{"compound": "AuNi3Sn4", "space_group": "Pmma", "method": "DFT (PBEsol)", "atomic volume [Å3/atom]": 18.1}
{"compound": "Ga2NP", "space_group": "R-3m", "method": "DFT (PBEsol)", "atomic volume [Å3/atom]": 12.8}
{"compound": "AlGaAs2", "space_group": "Pmc21", "method": "r2SCAN meta-GGA", "reciprocal of the direction-averaged inverse hole effective mass [m_e]": 0.236}
{"compound": "Al5Cu", "space_group": "P-3m1", "method": "WC", "density of states within about 0.4 eV of the Fermi energy [states/eV per atom]": 0.365}
{"compound": "Cr3VB3C", "space_group": "Amm2", "system": "+1.6% biaxial strain in the (001) plane, other dimensions held", "method": "DFT (PBEsol)", "average nearest-neighbor distance ⟨dNN⟩ [angstrom]": 1.956, "distance from vanadium to the closest atom in its first coordination shell [angstrom]": 2.178, "maximum first-shell bond length around vanadium [angstrom]": 2.278}
{"compound": "CaZn2Sb2", "space_group": "P-3m1", "system": "at 2 GPa", "method": "PET-OMat-S (machine-learned potential)", "atomic volume [Å3/atom]": 25.1, "experiment": "CaZn2Sb2 (P-3m1) at ambient pressure: volume 25.50 Å³/atom (diffraction)"}
{"compound": "MnMgF4", "space_group": "Cmmm", "method": "PET-OMat-S (machine-learned potential)", "bulk modulus B0 [GPa]": 87}
{"compound": "Ge3Si3N8", "space_group": "P-6", "method": "DFT (PBEsol)", "calculated lowest direct band-gap energy E_dir [eV]": 3.188}